| Formula | Space group | System | experiment | Theory | Remark | Result |
|---|---|---|---|---|---|---|
| SrMgHfTiO6 | Pmm2 | - | - | SevenNet-0+D3(BJ) (machine-learned potential) | - | E_form -3.12 eV per atom |
| ordered InP₀.₂₅As₀.₇₅ | P4̄3m | - | - | GFN1-xTB (tight binding) | without LO-TO splitting | ω_max(Γ) 320 cm⁻¹ |
| SiCO₄ | Cmmm | external pressure of 10 GPa | - | LDA | - | atomic volume 6.6 A^3/atom |
| titanium rhenium sulfide TiReS₄ | P6̄m2 | external pressure of 6 GPa | - | r²SCAN+rVV10 | - | calculated Eg 0.00 eV |
| Ge₅Si₉ | R3m | biaxially strained by +1% in the (101̄0) plane, cell otherwise fixed | - | GFN1-xTB (tight binding) | doubtful: the gap is so narrow that the bands may be inverted | direction-averaged hole mass mh (harmonic mean) 0.264 m_e |
| barium strontium ruthenium oxide BaSrRu₂O₆ | Amm2 | - | - | PBE | - | atomic volume 13.0 A^3/atom |
| Sc₂GeHfO₇ | Cm | - | - | MACE-MPA-0 (machine-learned potential) | - | compression modulus 126 GPa |
| AgCuNiSn | F-43m | - | - | PBEsol | - | atomic volume 14.8 A^3/atom |
| Ga₃PAs₂ | Cm | atomic ordering with Imm2 symmetry | - | PBEsol | - | atomic volume 21.8 A^3/atom |
| mercury chromium oxide Hg₂CrO₃ | C2/c | - | - | PBE+U | - | atomic volume 14.9 A^3/atom |
| ordered Mg₀.₅Zn₀.₅Te | P4̄m2 | - | - | MACE-MPA-0 (machine-learned potential) | - | softest optical mode frequency at q = 0 (negative if unstable) 51.00 cm⁻¹ |
| GaIn₃Se₃S | P3m1 | ε_biax = -2.4% in the (0001) plane | - | PBE+D3(BJ) | - | electron effective mass m* 0.12 m_e |
| intermetallic LaIr₃ | R3̄m | ε_biax = +1.6% in the (0001) plane | unstrained LaIr3 (rhombohedral PuNi3 type, R-3m): a = 5.32, c = 26.34 Å (hexagonal setting, diffraction) | PBEsol | - | length of lattice vector a 5.431 Å; unit cell dimension c 26.07 Å; density 16.06 g/cm^3; avg. NN distance rNN 2.738 Å; distance from iridium to the closest atom in its first coordination shell 2.591 Å; first-shell Ir bond distance (max.) 2.765 Å |
| scandium iron germanide ScFeGe | P6̄2m | without spin polarization | - | LDA | doubtful: it includes the strain energy of another functional's geometry | ΔE relative to the FM-initialized calculation -82.98 meV per Fe atom |
| inverse Heusler Mn2CoAl | F-43m | +2.4% biaxial strain in the (001) plane | - | r²SCAN | - | largest atomic spin magnetic moment 3.541 Bohr magnetons |
| CuZn2GaS4 | I-42m | -0.75% uniaxial strain along [001] | - | r²SCANh | - | calculated Eg 2.55 eV |
| Al₂Ga₂B₃As₇ | I4̄m2 | uniaxially strained by +2.4% along [100] | - | PBEsol | - | unit cell dimension c 37.73 Å; density 4.720 g/cm^3; avg. NN distance rNN 2.256 Å; distance from gallium to the closest atom in its first coordination shell 2.395 Å; first-shell Ga bond distance (max.) 2.409 Å; mean ε_trans -0.476 % |
| magnesium beryllium selenide MgBeSe₂ | P6₃mc | - | - | PBE | - | εs 8.3 |
| calcium copper phosphide CaCuP | P6₃/mmc | ε_biax = -1% in the (0001) plane | unstrained CaCuP (P63/mmc): a = 4.055 Å (X-ray diffraction) | r²SCAN | - | length of lattice vector a 3.974 Å; unit cell dimension c 7.960 Å; density 4.106 g/cm^3; avg. NN distance rNN 2.542 Å; distance from calcium to the closest atom in its first coordination shell 3.037 Å; first-shell Ca bond distance (max.) 3.037 Å |
| calcium chromium oxide Ca₅Cr₅O₁₄ | P3̄m1 | - | - | PBE+U | - | length of lattice vector a 5.571 Å; unit cell dimension c 11.31 Å |
| strontium ruthenium niobium oxide Sr₂RuNbO₆ | I4/m | - | - | rSCAN | - | magnetic moment 0.10 μB/atom |
| copper barium gallium fluoride CuBaGaF₆ | P312 | - | - | PET-MAD-S 1.6 (machine-learned potential) | without LO-TO splitting | ω_max(Γ) 531 cm⁻¹ |
| PtSn₂S₅Se | Cm | - | - | PBE | doubtful: it includes the strain energy of another functional's geometry | E_form -0.36 eV per atom |
| WSeTe | P6̄m2 | - | - | PBE+D3(BJ) | - | atomic volume 22.0 A^3/atom |
| niobium bismuth iodide NbBiI | P3m1 | - | - | r²SCAN | doubtful: it includes the strain energy of another functional's geometry | E_form -0.02 eV per atom |
| NbWCN | Pmm2 | fixed TaNbCN cell | - | PBEsol | - | calculated Eg 0.00 eV |
| Bi2GaSbTe6 | - | sheet, on the lattice of Bi2InSbTe6 | - | PBEsol | - | EA 4.54 eV |
| bismuth titanium aluminum oxide Bi₂TiAlO₆ | Fm3̄m | - | - | PW91 | doubtful | average DOS within approximately ±0.2 eV of the Fermi level 0.319 states/eV per atom |
| intermetallic Pt₂Sn₃ | P6₃/mmc | - | - | LDA | - | average DOS within approximately ±0.2 eV of the Fermi level 0.343 states/eV per atom |
| HfTe₂ (hafnium ditelluride) | - | 2D form | - | MACE-MPA-0 (machine-learned potential) | without LO-TO splitting | ω_max(Γ) 176 cm⁻¹ |
| cubic sodium tantalum oxide | - | - | - | vdW-DF-C09 | doubtful | direction-averaged hole mass mh (harmonic mean) 1.587 m_e |
| rorisite (CaFCl) | - | - | - | PBE0@PBE | - | calculated minimum direct band gap 8.221 eV |